Computed values

[optPBE-vdW] rhombohedral Pd3Ca2Si [R-3m, No. 166]: E_form = -0.81 eV per atom
[DFT (PBEsol)] rhombohedral HfSc2SrO6 [R3, No. 146]: E_form = -3.46 eV per atom
[PET-OMat-S (machine-learned potential)] rhombohedral ZnGePAs [R3m, No. 160]: E_form = -0.16 eV per atom
[DFT (PBEsol)] cubic InPd2 [Fd-3m, No. 227]: E_form = -0.21 eV per atom; vs experiment: InPd2 (Pnma): formation enthalpy -181.2 kJ/mol (powder, 320 K, liquid-tin solution calorimetry)